[GGA-PBEsol] lithium copper arsenide Li₂CuAs [F4̄3m, cubic]: formation energy = -0.49 eV/atom
[r2SCAN+rVV10] strontium calcium silicide SrCa₂Si [P4/mmm, tetragonal]: volume = 34.3 Å³/atom
[HSE] VNi [P21/m], -0.8% uniaxial strain along [010]: volume = 11.5 Å³/atom
[r²SCAN] FeNi₇ intermetallic [Fm3̄m, cubic], on the lattice of FePd7 (remark: without LO-TO splitting): highest zone-center phonon frequency = 130 cm-1
[rVV10] tantalum(IV) selenide (TaSe₂) [R3̄m, rhombohedral], +2.25% shear strain between [1-100] and [11-20] (remark: without LO-TO splitting): highest zone-center phonon frequency = 251 cm-1
[optB88-vdW] MoAlGe [P3212]: formation energy = -0.24 eV/atom
[r2SCAN+D3(BJ)] MgAs₂O₆ [C2/m, monoclinic]: static dielectric constant = 17.0
[r2SCAN+rVV10] stannous telluride (SnTe) [Pnma, orthorhombic], -3% biaxial strain in the (100) plane, other dimensions held: lowest optical phonon at the zone centre (negative if imaginary) = 21.71 cm⁻¹
[AM05] ordered In₀.₂₅Al₀.₇₅P₀.₅Sb₀.₅ [Cmm2, orthorhombic]: formation energy = -0.20 eV/atom
[GGA-PBEsol] hafnium vanadium phosphide Hf₃VP₄ [P3m1, trigonal] (remark: without LO-TO splitting): highest zone-center phonon frequency = 411 cm-1
[SevenNet-l3i5 (machine-learned potential)] titanium indium nitride Ti₃InN₂ [P6₃/mmc, hexagonal] (remark: without LO-TO splitting): highest zone-center phonon frequency = 568 cm-1
[GGA-PBEsol] HgZn2S3 [Imm2]: formation energy = -0.60 eV/atom
[OFR2] barium tin niobium oxide Ba₂SnNbO₆ [Fm3̄m, cubic]: theoretical band gap = 0.00 eV
[rMS-RPBEl] hafnium tin oxide HfSn₃O₈ [P4̄m2, tetragonal]: volume = 14.1 Å³/atom
[r²SCAN] ordered BeZnS₀.₅Te₁.₅ [Pmm2, orthorhombic]: volume = 23.2 Å³/atom
[r2SCAN+D3(BJ)-ATM] zinc bismuth iodide Zn₃BiI₃ [Pm, monoclinic]: volume = 34.7 Å³/atom
[HSEsol] Ba2ScO3F [P4/nmm], -1.6% uniaxial strain along [001]: theoretical band gap = 5.10 eV
[SevenNet-l3i5 (machine-learned potential)] Fe₂CoIr₆ intermetallic [P3̄1m, trigonal]: bulk modulus = 230 GPa
[r²SCAN] La₃O₂S [P3̄m1, trigonal]: phonon-limited resistivity at 300 K = 40.7 μΩ cm
[HISS+SOC] zirconium tantalum nitride Zr₃TaN [Pm3̄m, cubic]: volume = 18.1 Å³/atom
[HSE06+D3(BJ)] AsP₃Te₆ [Cm, monoclinic]: mean electron effective mass = 0.17 m_e
[r2SCAN+rVV10] gamma''-NbNi₃, +2% uniaxial strain along [001]: density of states within about 0.2 eV of the Fermi level = 0.399 states/eV per atom, mean Fermi velocity = 4.209 10⁵ m/s, energy relative to the unstrained cell = 3.327 meV/atom, uniaxial stress, positive in tension = 4.548 GPa
[GLLB-SC] cubic BaF2 [Fm-3m]: theoretical smallest direct gap = 12.81 eV; vs measured: smallest direct gap 11.0 eV (far-UV reflectance)
[optPBE-vdW] ScRuNiIn [F-43m]: elastic constant C44 = 70.53 GPa, Poisson's ratio (Hill average) = 0.323, longitudinal speed of sound in a polycrystal = 5.057 km/s, transverse speed of sound in a polycrystal = 2.585 km/s, elastic Debye temperature = 340.4 K
[LAK] titanium molybdenum vanadium nitride Ti₂MoVN₄ [P3m1, trigonal]: theoretical band gap = 0.00 eV
[r²SCAN] VCu₂ intermetallic [Cmcm, orthorhombic]: formation energy = 0.16 eV/atom
[r²SCAN] ordered WAl₀.₅Ga₀.₅S₄ [Cm, monoclinic]: volume = 19.2 Å³/atom
[r²SCAN] rock-salt ZrN [Fm-3m], +1.6% biaxial strain in the (110) plane, other dimensions held: density of states within about 0.2 eV of the Fermi level = 0.335 states/eV per atom, mean Fermi velocity = 10.10 10⁵ m/s, Drude plasma energy (mean over directions) = 8.641 eV, resistivity times mean free path, ρλ (mean over directions) = 6.915 10⁻¹⁶ Ω m², energy relative to the unstrained cell = 11.43 meV/atom, mean in-plane stress, positive in tension = 9.161 GPa; vs measured: ZrN (Fm-3m): plasma energy 8.07 eV (at room temperature, by spectroscopic ellipsometry, on an epitaxial film)
[LDA] KRb2F3 [I4/mmm] (remark: doubtful: it relaxed to a cell whose proportions differ from the given one's by over 8%): volume = 25.8 Å³/atom
[vdW-DF2] TiWCu intermetallic [P4/nmm, tetragonal]: volume = 15.7 Å³/atom
[rev-vdW-DF2] Lu3ScTe3O4 [Amm2] (remark: doubtful: it includes the strain energy of another functional's geometry): formation energy = -2.61 eV/atom
[GGA-PBEsol] MgZrIrIn intermetallic [F4̄3m, cubic], -1.5% uniaxial strain along [110] (remark: doubtful): mean electronic relative permittivity = 20.32, long-wavelength refractive index (mean over directions) = 4.508